{"compound": "O₇Sc₂Ti₂", "space_group": "I4̄, tetragonal", "method": "r²SCAN+rVV10", "volume [Å³ per atom]": 10.9}
{"compound": "perovskite NaSbO3", "space_group": "Pnma", "method": "r²SCAN+rVV10", "volume [Å³ per atom]": 11.2, "measured": "volume 11.21 Å³/atom (diffraction)"}
{"compound": "powellite (CaMoO₄)", "method": "HSE", "calculated band gap [eV]": 4.86, "measured": "band gap 3.79 eV (tetragonal scheelite, powder, UV-vis diffuse reflectance)"}
{"compound": "CuRhZr(001) slab", "space_group": "Pnma, orthorhombic", "method": "r²SCAN", "surface energy [J/m²]": 1.81}
{"compound": "GeNaO₅Sb(201̄) slab", "space_group": "C2/c, monoclinic", "method": "r²SCAN+rVV10", "surface energy [J/m²]": 1.44}
{"compound": "Sr2MgTeO6", "space_group": "C2/m", "method": "HSE", "static permittivity": 15.1}
{"compound": "spinel Ga₂MgO₄", "space_group": "Fd3̄m, cubic", "method": "r²SCAN+rVV10", "density [g/cm³]": 5.24, "energy above competing phases [meV/atom]": 23, "cohesive energy [eV/atom]": 5.16, "measured": "density 5.33 g/cm³ (inverse spinel)"}
{"compound": "SnTa₂W(111) slab", "space_group": "P4₂/mmc, tetragonal", "method": "r²SCAN", "work function [eV]": 4.13}
{"compound": "Co₄Fe₇Ga(010) slab", "space_group": "Cmmm, orthorhombic", "method": "r²SCAN", "work function [eV]": 4.76}
{"compound": "LaSb₃Se₆", "space_group": "P2₁/m, monoclinic", "system": "neutral missing antimony atom, Sb-rich", "method": "r²SCAN+rVV10", "defect formation energy [eV]": 2.02}
{"compound": "FeCo6Ge", "space_group": "P-6m2", "method": "r²SCAN", "energy of formation [eV per atom]": 0.06}
{"compound": "Co₄Fe₅(310) slab", "space_group": "I4/mmm, tetragonal", "method": "r²SCAN", "surface energy [J/m²]": 2.87}
{"compound": "CaO₇Ti₂Zr", "space_group": "P1̄, triclinic", "method": "HSE", "energy of formation [eV per atom]": -3.36, "measured": "CaO7Ti2Zr (zirconolite, C2/c): formation enthalpy -3713.8 kJ/mol (298.15 K, oxide melt solution calorimetry)"}
{"compound": "Sc6RuBi2", "space_group": "P-62m", "method": "r²SCAN+rVV10", "remark": "the magnetic order is undecided", "net moment [μB per atom]": 0.07}
{"compound": "C₂H₂N₆", "space_group": "P2₁/c, monoclinic", "method": "r²SCAN", "electronic permittivity by r2SCAN": 2.97}
{"compound": "Y3ScO6", "space_group": "R-3", "system": "(21-34) surface", "method": "r²SCAN+rVV10", "semilocal electron affinity [eV]": 0.44, "semilocal ionisation energy [eV]": 5.59}
{"compound": "Cu₃SeTe₃V(112̄0) slab", "space_group": "R3m, rhombohedral", "method": "r²SCAN", "surface energy [J/m²]": 0.56}
{"compound": "RbGd2CuS4", "space_group": "Cmcm", "method": "r²SCAN", "elongation of the equilibrium shape": 1.08, "flatness of the equilibrium shape": 1.04, "share of the equilibrium shape on its main form of face [%]": 63, "mean surface energy of the equilibrium shape [J/m²]": 0.50, "formation energy of a 5 nm particle [eV per atom]": -1.785, "sphericity of the equilibrium shape": 0.84}
{"compound": "Na₂S₃Zn₂(201̄) slab", "space_group": "C2/c, monoclinic", "method": "r²SCAN+rVV10", "surface energy [J/m²]": 0.46}
{"compound": "CrRh5", "space_group": "Cmmm", "method": "r²SCAN", "density [g/cm³]": 11.52, "energy above competing phases [meV/atom]": 1, "cohesive energy [eV/atom]": 5.22, "states at Fermi level [per eV per atom]": 0.97}
{"compound": "VAl5", "space_group": "P6322", "system": "(0001) surface, slab: large", "method": "r²SCAN", "adsorption energy of H by r2SCAN [eV]": -0.25, "adsorption energy of Cl by r2SCAN [eV]": -1.44, "adsorption energy of H less that of Cl by r2SCAN [eV]": 1.19}
{"compound": "MgSe₃Zn₂", "space_group": "Cc, monoclinic", "method": "QSGW", "calculated band gap [eV]": 3.87}
{"compound": "Ba₃La₄O₉", "space_group": "R3, rhombohedral", "method": "r²SCAN", "shear modulus [GPa]": 31, "Young's modulus [GPa]": 84}
{"compound": "2H-AlN", "method": "r²SCAN", "density [g/cm³]": 3.28, "energy above competing phases [meV/atom]": -1634, "cohesive energy [eV/atom]": 5.83, "measured": "density 3.26 g/cm³ (hexagonal, theoretical), cohesive energy 5.76 eV per atom (heats of formation)"}
{"compound": "Cr₃LuMg₂S₈", "space_group": "R3̄m, rhombohedral", "method": "r²SCAN", "volume [Å³ per atom]": 20.0}
{"compound": "BiSe₂Tl", "space_group": "R3̄m, rhombohedral", "method": "r²SCAN", "net moment [μB per atom]": 0.00}
{"compound": "Sc4InN3", "space_group": "P63/mmc", "system": "(10-10) surface", "method": "r²SCAN", "surface energy [J/m²]": 1.47}
{"compound": "AuCN", "space_group": "P6mm", "method": "evGW0 from r²SCAN", "least direct gap by evGW0 [eV]": 2.73}
{"compound": "Ba5Al5Sn", "space_group": "P-6m2", "system": "(0001) surface", "method": "r²SCAN", "remark": "on the Ba side of (0001), C next to Ba, H to Al and Ba", "barrier to splitting adsorbed CH4 in r2SCAN [eV]": 1.35, "barrier to splitting gaseous CH4 in r2SCAN [eV]": 1.232, "energy of CH4's fragments side by side in r2SCAN [eV]": 0.24, "transition-state energy for splitting CH4 in r2SCAN [eV]": 1.23}
{"compound": "AsCo₂HO₅", "space_group": "Pnnm, orthorhombic", "method": "r²SCAN+U", "shear modulus [GPa]": 36, "Young's modulus [GPa]": 96}
{"compound": "BaCa₂In₆O₁₂(112̄1) slab", "space_group": "P6̄, hexagonal", "method": "r²SCAN", "surface energy [J/m²]": 1.26}
{"compound": "CdMgSe₄Zn₂", "space_group": "I4̄2m, tetragonal", "method": "r²SCAN+rVV10", "density [g/cm³]": 4.90, "energy above competing phases [meV/atom]": 22, "cohesive energy [eV/atom]": 3.11}